First-principles data

In the lab, CuGaO2 (rhombohedral delafossite, R-3m) at ambient pressure shows a highest zone-centre phonon of 729 cm⁻¹ (Raman spectroscopy). GGA-PBEsol gives delafossite CuGaO2 [R-3m] (at p = 15 GPa) (remark: without LO-TO splitting) a top zone-centre optical mode of 775 1/cm. GGA-PBEsol predicts that rhombohedral LaAlO3 [R-3c] (at 4 GPa) (remark: without LO-TO splitting) has a top zone-centre optical mode of 777 1/cm. GGA-PBEsol predicts that ZnSiN2 [P3m1] (at p = 1.5 GPa) (remark: without LO-TO splitting) has a top zone-centre optical mode of 1007 1/cm. GGA-PBEsol predicts that famatinite-type InGa3P4 [I-42m] (remark: without LO-TO splitting) has a top zone-centre optical mode of 381 1/cm. PET-OMAD-S (machine-learned potential) predicts that ordered HgSe0.25Te0.75 [P-4m2] (remark: without LO-TO splitting) has a top zone-centre optical mode of 146 1/cm. GFN1-xTB (tight binding) predicts that fluorite-type CoSi2 [Fm-3m] (+2% uniaxial deformation along [110]) (remark: without LO-TO splitting) has a top zone-centre optical mode of 338 1/cm. EAM (force field) predicts that NiPd [I41/amd] (remark: without LO-TO splitting) has a top zone-centre optical mode of 243 1/cm. PET-OMat-S (machine-learned potential) predicts that TiMoAl2 [I4/mmm] (remark: without LO-TO splitting) has a top zone-centre optical mode of 327 1/cm. GGA-PBEsol predicts that TaNbMoP3 [P3m1] (remark: without LO-TO splitting) has a top zone-centre optical mode of 420 1/cm. GGA-PBEsol predicts that 2H-LiNbS2 [P63/mmc] (remark: without LO-TO splitting) has a top zone-centre optical mode of 463 1/cm. GGA-PBEsol predicts that CsCl-type LiAg (remark: without LO-TO splitting) has a top zone-centre optical mode of 340 1/cm. Experimentally, Mg2Sn (Fm-3m) has a highest zone-centre phonon of 221 cm⁻¹ (antifluorite, ceramic, 300 K, Raman spectroscopy). r²SCAN predicts that antifluorite Mg2Sn (remark: without LO-TO splitting) has a top zone-centre optical mode of 225 1/cm. PET-OMAD-S (machine-learned potential) predicts that hexagonal CdSe (remark: without LO-TO splitting) has a top zone-centre optical mode of 184 1/cm. Experimentally, KF (Fm-3m) at ambient pressure has a highest zone-centre phonon of 185.8 cm⁻¹. AM05 gives KF [Fm-3m] (at 15 GPa) (remark: without LO-TO splitting) a top zone-centre optical mode of 300 1/cm. DFT-LDA predicts that rock-salt TaC [Fm-3m] (at p = 2.5 GPa) (remark: without LO-TO splitting) has a top zone-centre optical mode of 576 1/cm. PET-MAD-S 1.6 (machine-learned potential) predicts that AgCuSn [R3m] (remark: without LO-TO splitting) has a top zone-centre optical mode of 187 1/cm. GGA-PBEsol gives Al2BAs3 [I-4m2] (-1% biaxial strain in the (110) plane) (remark: without LO-TO splitting) a top zone-centre optical mode of 586 1/cm. GGA-PBEsol gives SrCd2As2 [P-3m1] (remark: without LO-TO splitting) a top zone-centre optical mode of 170 1/cm. GGA-PBEsol predicts that TaW7 [Im-3m] (remark: without LO-TO splitting) has a top zone-centre optical mode of 226 1/cm. GGA-PBEsol gives SrCd2Ge2 [I4/mmm] (remark: without LO-TO splitting) a top zone-centre optical mode of 211 1/cm. Measurements on unstrained GaAs (F-43m) find a highest zone-centre phonon of 267.5 cm⁻¹ (zone-centre TO phonon). GGA-PBEsol gives zinc-blende GaAs [F-43m] (+2.25% shear, axes [110] and [001]) (remark: without LO-TO splitting) a top zone-centre optical mode of 270 1/cm. PET-OMat-S (machine-learned potential) gives HfTiC [R3m] (remark: without LO-TO splitting) a top zone-centre optical mode of 607 1/cm. MACE-MPA-0 (machine-learned potential) predicts that TaWVRu [F-43m] (remark: without LO-TO splitting) has a top zone-centre optical mode of 251 1/cm. DFT-LDA predicts that GaB2As2Sb [I-4m2] (remark: without LO-TO splitting) has a top zone-centre optical mode of 628 1/cm. SevenNet-l3i5 (machine-learned potential) gives GaAuPdSn [P3m1] (remark: without LO-TO splitting) a top zone-centre optical mode of 164 1/cm. GGA-PBEsol predicts that TiHfCP [P3m1] (remark: without LO-TO splitting) has a top zone-centre optical mode of 555 1/cm. GGA-PBE gives B3N2P [I-4m2] (remark: without LO-TO splitting) a top zone-centre optical mode of 1022 1/cm. PET-OMat-S (machine-learned potential) predicts that TiCoIr2 [P4mm] (remark: without LO-TO splitting) has a top zone-centre optical mode of 254 1/cm. GGA-PBEsol gives Cs2Sb2Al2O7 [P-3m1] (remark: without LO-TO splitting) a top zone-centre optical mode of 1002 1/cm. Experiment gives Sn (alpha (diamond cubic), Fd-3m) a highest zone-centre phonon of 196.7 cm⁻¹ (film, 300 K, Raman mapping). GGA-PBE gives α-Sn [Fd-3m] (+0.5% biaxial strain in the (001) plane) (remark: without LO-TO splitting) a top zone-centre optical mode of 180 1/cm. GGA-PBEsol gives CdSnS2 [P-6m2] (remark: without LO-TO splitting) a top zone-centre optical mode of 226 1/cm. When ZnCO3 (R-3c) at ambient pressure is measured, the highest zone-centre phonon is 1408 cm⁻¹ (powder, Raman). GGA-PBEsol gives smithsonite (ZnCO3) [R-3c] (at p = 10 GPa) (remark: without LO-TO splitting) a top zone-centre optical mode of 1452 1/cm.